First-principles data

PBEsol gives ordered Sn0.5Si0.5O2 (space group P21) (at p = 5 GPa) a calculated minimum direct band gap of 2.782 eV.
r2SCAN gives ordered Ge0.75Si0.25O2 (space group C2/m) (-0.8% strain applied along the [001] axis) a conduction-band effective mass of 0.31 m_e.
PBE+D3 gives Pb2CGe (space group R3m) an enthalpy of formation of 0.43 eV per atom.
PBEsol predicts that an isolated sheet of ScGeInTe4 has an electronic DOS in a window of about ±0.2 eV centered on the Fermi energy of 0.448 states/eV per atom.
MACE-MPA-0 (machine-learned potential) gives monoclinic ZrO2 (+0.8% biaxial strain parallel to (010)) a volume per atom of 12.4 Å^3/atom. When unstrained ZrO2 (P21/c) is measured, the volume is 11.72 Å³/atom (diffraction).
PBE+D3(BJ) predicts that LiNa5S6 (space group Amm2) has a calculated minimum direct band gap of 1.642 eV.
revTPSS predicts that RbInZr2O6 (space group I-42m) has a conduction-band effective mass of 0.42 m_e.
r2SCAN predicts that Ge3Si5 (space group Cm) (at 2 GPa) has a lattice parameter a of 14.40 angstrom, a unit-cell edge length b of 3.861 angstrom, a lattice parameter c of 6.677 angstrom, a theoretical density of 3.618 g/cm3, an average distance from each atom to its closest neighbor of 2.358 angstrom and a min. Ge–1NN distance of 2.367 angstrom.
PET-MAD-S 1.6+D3(BJ) (machine-learned potential) gives tetradymite-type Bi2Se2Te (+1.6% strain applied along the [11-20] axis) a strain energy per atom of 1.214 meV per atom and a uniaxial stress (tension positive) of 0.766 GPa.
HSE06@PBE gives GaBi5Se4Te5 (space group P3m1) a calculated minimum direct band gap of 0.917 eV.
HSE06 predicts that ordered MgS0.5Se0.5 (space group P-4m2) has a calculated E_gap of 3.74 eV.
PBEsol predicts that NiCoSb2 (space group P4mm) has an electronic DOS in a window of about ±0.2 eV centered on the Fermi energy of 0.776 states/eV per atom and a mean Fermi velocity ⟨vF⟩ of 3.239 10⁵ m/s.